## Y3ScIn4O12 (Pm)
r²SCANh results
calculated minimum direct band gap: 4.256 eV

## cubic double perovskite BYNO
HSE06@PBE results
calculated minimum direct band gap: 4.880 eV
expt.: band gap = 3.8 eV (powder, diffuse reflectance)

## CHP5O3 (Cc)
GW (G₀W₀@LDA) results
calculated minimum direct band gap: 1.992 eV

## CdLi2SiS2Te2 (C2, monoclinic)
SG4 results
calculated minimum direct band gap: 1.896 eV

## ordered GaSc0.5Al1.5N2P (Cm, monoclinic)
hybrid DFT (HSE06) results
calculated minimum direct band gap: 0.803 eV

## SnClI (Pnma, orthorhombic), uniaxial strain ∥ [010]: +0.5%
LAK results
calculated minimum direct band gap: 2.918 eV

## silver titanium tungsten oxide (Ag2TiWO6) (R3, rhombohedral)
r²SCAN+rVV10 results
calculated minimum direct band gap: 2.417 eV

## C10H10F6IN2P (C2/m, monoclinic), (100) in-plane biaxial strain of -1.5%
CAM-B3LYP results
calculated minimum direct band gap: 7.787 eV

## Al2STe2 (Imm2, orthorhombic)
hybrid DFT (HSE06) results
calculated minimum direct band gap: 3.450 eV

## calcium carbide (I4/mmm, tetragonal), pressurized to 4 GPa
hybrid DFT (HSE06) results
calculated minimum direct band gap: 3.463 eV

## boron nitride (Fmm2, orthorhombic), shear strain of +3% between the [100] and [010] directions
DFT (r2SCAN) results
remark: doubtful: the k-points may have missed a band edge, or a crossing of bands
calculated minimum direct band gap: 5.223 eV
expt.: BN (hexagonal layered, P63/mmc): smallest direct gap = 6.36 eV (film, 300 K, photocurrent excitation spectroscopy)

## C2Cl4N3P (Cmcm, orthorhombic)
DFT (LDA) results
calculated minimum direct band gap: 3.423 eV

## MoS2 (P-6m2)
DFT (LDA) results
calculated minimum direct band gap: 1.750 eV

## K4Zn4As2BiSb (I4mm, tetragonal)
hybrid DFT (HSE06) results
calculated minimum direct band gap: 0.209 eV

## YBO2Se (Cmc21, orthorhombic)
DFT-PBEsol results
calculated minimum direct band gap: 2.730 eV

## L21 Fe2TiGe
DFT (LDA) results
remark: doubtful: the gap is so narrow that the bands may be crossed or inverted
calculated minimum direct band gap: 0.092 eV